Simulation summary

Compound; Space group; System; Functional; Result; measured
C18Cl12; C2/c; -; LDA; calculated minimum vertical band gap 1.886 eV; -
Rb5AgO2Se; P4/mmm; on the lattice of Rb5AgO2Te; r²SCAN; calculated minimum vertical band gap 1.550 eV; -
tetragonal NbF5; P4/n, no. 85; 4.5 GPa; DD-r2SCANH; calculated minimum vertical band gap 9.574 eV; -
cubic Y4C3; I-43d, no. 220; 3 GPa; evGW@r2SCAN; calculated minimum vertical band gap 0.792 eV; -
triclinic C8H9NSe; P-1, no. 2; -; rVV10; calculated minimum vertical band gap 1.932 eV; -
monoclinic Mg2SnO4; C2/m, no. 12; -; r²SCAN; calculated minimum vertical band gap 3.551 eV; -
monoclinic Cu2SiS3; -; +3% (001) biaxial strain, out-of-plane dimension fixed; HSE12; "calculated minimum vertical band gap 2.774 eV; hole effective mass (harmonic mean over directions) 0.920 m_0"; unstrained Cu2SiS3 (Cc): band gap = 2.56 eV (powder)
trigonal Cd2SeTe; P3m1, no. 156; [0001]–[11-20] shear strain: +3%; HSE06; "calculated minimum vertical band gap 1.030 eV; strain energy per atom 1.157 meV/atom; τ 0.384 GPa"; -
tetragonal Mg3BN3; P4/mmm, no. 123; -; vdW-DF2; calculated minimum vertical band gap 0.581 eV; -
tetragonal Hf2SnGeO8; I-4m2, no. 119; [110]–[001] shear strain: +1.5%; vdW-DF2; calculated minimum vertical band gap 3.283 eV; -
rhombohedral AsRhF6; R-3, no. 148; -; MS-PBEl; calculated minimum vertical band gap 1.975 eV; -
monoclinic Ta2O5; C2/m, no. 12; +2.4% [001] uniaxial strain, lateral dimensions fixed; DD-r2SCANH; calculated minimum vertical band gap 6.156 eV; unstrained Ta2O5 (Amm2): band gap = 4.0 eV (powder, diffuse reflectance)
Ba2TiSnO6; P4/mmm; -; PBEsol0; calculated minimum vertical band gap 5.199 eV; -
Ga5Al2N7; Imm2; Imm2 order with 29% unlike pairs; HSE06; calculated minimum vertical band gap 3.475 eV; -
scheelite-type YVO4; I41/a; -; DD-RSH-CAM; calculated minimum vertical band gap 5.799 eV; YVO4 (I41/amd): optical gap = 3.78 eV (at an unstated temperature, by optical absorption, on a single crystal)
monoclinic PdSeBr; C2/m, no. 12; at the lattice parameters of PdSBr; CAM-B3LYP; calculated minimum vertical band gap 4.945 eV; -
2H-SiC; P63mc; started as wurtzite; r²SCAN; calculated minimum vertical band gap 4.476 eV; SiC (cubic, F-43m): smallest direct gap = 6.0 eV (300 K)
hexagonal RbLiWO4; P6_3, no. 173; at the lattice parameters of RbLiCrO4; PBEsol; calculated minimum vertical band gap 4.947 eV; -
CaSnN2; Pmmn; on the lattice of CaTiN2; HSE06; calculated minimum vertical band gap 2.184 eV; unstrained CaSnN2 (R-3m): band gap = 2.3 eV (UV-vis diffuse reflectance)
trigonal Mg3HgZn4Se8; P3m1, no. 156; -; LDA; calculated minimum vertical band gap 0.366 eV; -
triclinic Hg4Zn4SeSTe6; P1, no. 1; (001)-plane biaxial strain: +3.6%; M08-SO; calculated minimum vertical band gap 1.934 eV; -
trigonal CsKZn2P2; P-3m1, no. 164; at the lattice parameters of CsKZn2As2; HSE06; calculated minimum vertical band gap 1.300 eV; -
cubic Pb2YSbO6; Fm-3m, no. 225; at the lattice parameters of Ba2YSbO6; DD-RSH-CAM; "calculated minimum vertical band gap 4.292 eV; median optical transition energy 7.921 eV"; -
monoclinic C4H7I2NS2; Cc, no. 9; +2.4% [010] uniaxial strain, lateral dimensions fixed; DSH+SOC; calculated minimum vertical band gap 4.134 eV; -